hcp Hf (P63/mmc) / optB86b-vdW / volume per atom: 22 Å3/atom; vs lab value: volume = 22.38 Å³/atom (diffraction)
Sc2CdS4 (Fd-3m, cubic) / vdW-DF2 / lattice parameter a: 11.019 Å; vs lab value: a = 10.733 Å (spinel)
Bi2Mg2Ca (P-3m1, trigonal) / HSE06+D3 / volume per atom: 28 Å3/atom; vs lab value: volume = 29.76 Å³/atom (diffraction)
Na3Li(SO4)2·6H2O (R3c, rhombohedral) / optB88-vdW / lattice parameter a: 8.395 Å / unit cell dimension c: 30.129 Å; vs lab value: a = 8.44, c = 30.19 Å
CsCl-type caesium bromide (Pm-3m, cubic) / r2SCAN+D3 / maximum phonon frequency at Γ with the non-analytical term correction: 113 cm⁻¹ / LO phonon frequency at Γ: 113 cm⁻¹; vs lab value: zone-centre LO phonon = 113 cm⁻¹ (CsCl type)
AlTi2C MAX phase / optB88-vdW / longitudinal acoustic velocity (vL): 8.47 km s⁻¹ / shear wave velocity: 5.29 km s⁻¹ / Debye temperature (ΘD): 721 K; vs lab value: longitudinal speed of sound = 8500 m/s (211 MAX phase), transverse speed of sound = 5.4 km/s (211 MAX phase), Debye temperature = 741 K (polycrystal, from elastic constants, resonant ultrasound spectroscopy)
Al2Co3Si3O12 (Ia-3d, cubic) / PBE+U / shear modulus (isotropic average): 80.0 GPa / E (polycrystalline average): 206 GPa / Poisson's ratio (polycrystalline average): 0.288 / second-order elastic constant C11: 274 GPa / second-order elastic constant C12: 107 GPa / second-order elastic constant C13: 107 GPa
Mo4Y2O15 (P2_1/c, monoclinic) / hybrid DFT (HSE06) / theoretical VBM–CBM gap: 4.9 eV; vs lab value: band gap = 3.5 eV (monoclinic, powder, UV-vis diffuse reflectance)
tetragonal barium tungsten oxide / HSE06+D3 / volume per atom: 16 Å3/atom
FeTe2O5Br (P2_1/c, monoclinic) / BLYP (remark: it relaxed far from the starting structure) / spin contribution to the Fe magnetic moment: 3.64 μ_B; vs lab value: ordered moment = 4.02 μB (single crystal, for Fe, amplitude of incommensurate modulated moment, combined 1.8 K and 5 K data, neutron diffraction)
BaSm2ZnO5 (Pnma) / HSE06+D3 / ε∞: 4.10
triclinic cupric tungstate (P-1, triclinic) / DFT-PBE / heat of formation: -1.6 eV/atom; vs lab value: formation enthalpy = -1105 kJ/mol (298 K)